Calculated properties

We ran HSE06 on CsPrSiO4 (space group #11) (remark: 4f levels left out) and found that its calculated bandgap energy is 6.24 eV.
When Rb2Co2PtS4 (space group #69) is calculated with HSE06, the calculated bandgap energy is 2.09 eV.
We ran r2SCAN on NbSnSb (space group #70) and found that its calculated bandgap energy is 0.00 eV.
We ran HSE06 on LiNiGeO4 (space group #74) and found that its calculated bandgap energy is 2.03 eV.
When KNpSnBr6 (space group #163) is calculated with r2SCAN+rVV10, the calculated bandgap energy is 1.90 eV.
When TaMnP (space group P-62m) is calculated with r2SCAN, the calculated bandgap energy is 0.00 eV.
We ran r2SCAN+U+rVV10 on Cs4CaMn3Cl12 (space group #229) and found that its calculated bandgap energy is 4.72 eV.
We ran HSE06 on Cs2USb2S6 (space group #12) and found that its calculated bandgap energy is 1.69 eV.
When Y6CoCl10 (space group #2) is calculated with HSE06, the calculated bandgap energy is 0.81 eV.
We ran r2SCAN+rVV10 on PtSnBi3 (space group #12) and found that its calculated bandgap energy is 0.00 eV.
Experimentally, Ba3GeO (orthorhombic inverse perovskite, Pnma) has a band gap of 0.58 eV (ceramic, 300 K, diffuse reflectance). When Ba3GeO (space group Imma) is calculated with HSE06, the calculated bandgap energy is 0.31 eV.
When AgZn2AlSe4 (space group #121) is calculated with HSE06, the calculated bandgap energy is 2.21 eV.
When Na2AcNpO6 (space group P21/c) is calculated with HSE06, the calculated bandgap energy is 3.12 eV.
We ran r2SCAN+rVV10 on La5BiS4 (space group I4/mmm) and found that its calculated bandgap energy is 0.00 eV.
When Cs2Sb2OF10 (space group P2/c) is calculated with HSE06, the calculated bandgap energy is 6.36 eV.
When Li2CuAs2 (space group #12) is calculated with HSE06, the calculated bandgap energy is 0.00 eV.